Simulation summary

* NdAl3B4O12 (R32, #155): HSE06 (remark: 4f levels left out) calculated Eg 7.13 eV
* Zn2Ba (Imma, #74): r2SCAN+rVV10 calculated Eg 0.00 eV
* BaI4 (P21): HSE06 calculated Eg 2.28 eV
* MgK2H4 (I4/mmm, #139): HSE06 calculated Eg 4.51 eV
* Ga9As7S2Cl2 (Imm2): HSE06 calculated Eg 1.48 eV
* PtTe2Br6 (P-1): rev-vdW-DF2 calculated Eg 1.22 eV
* TiNa2TeO6 (R3, #146): HSE06 calculated Eg 4.49 eV
* CrCsTe2 (R-3m, #166): r2SCAN calculated Eg 0.83 eV
* IrB (Cmcm, #63): r2SCAN calculated Eg 0.00 eV
* B3 MgTe: G0W0 with spin-orbit coupling calculated Eg 3.93 eV [lab value: band gap = 3.5 eV (quoted in the Experimental column of Table 1)]
* HBO2 (P21): HSE06 calculated Eg 9.29 eV
* Re3B4C (P6_3/mmc, #194): r2SCAN calculated Eg 0.00 eV
* CuFe2Ge (F-43m, #216): r2SCAN calculated Eg 0.00 eV
* Hf2H (P3m1, #156): rev-vdW-DF2 calculated Eg 0.00 eV
* Sc2SrBa2O6 (I4/mmm, #139): HSE06 calculated Eg 4.03 eV
* Au3Rb4Cl (Im-3m, #229), start: r²SCAN: GW (G0W0 from r2SCAN) calculated Eg 2.65 eV
* Li2SiO3 (Cmc2_1, #36): DD-r2SCANH calculated Eg 9.62 eV
* BiCs3Br6 (P4_2/m, #84): DD-RSH-CAM with spin-orbit coupling calculated Eg 4.45 eV
* CaIrGe2 (Immm): r2SCAN calculated Eg 0.00 eV
* In2ZnSe3S (Amm2, #38): optB86b-vdW calculated Eg 0.59 eV
* AlBaRbF6 (F-43m, #216): r2SCAN calculated Eg 8.66 eV
* ThPo (Pm-3m): r2SCAN+rVV10 calculated Eg 0.00 eV
* SnBaF6 (R-3, #148): HSE06 calculated Eg 7.85 eV
* AgScS2O8 (C2/m, #12): HSE06 calculated Eg 5.21 eV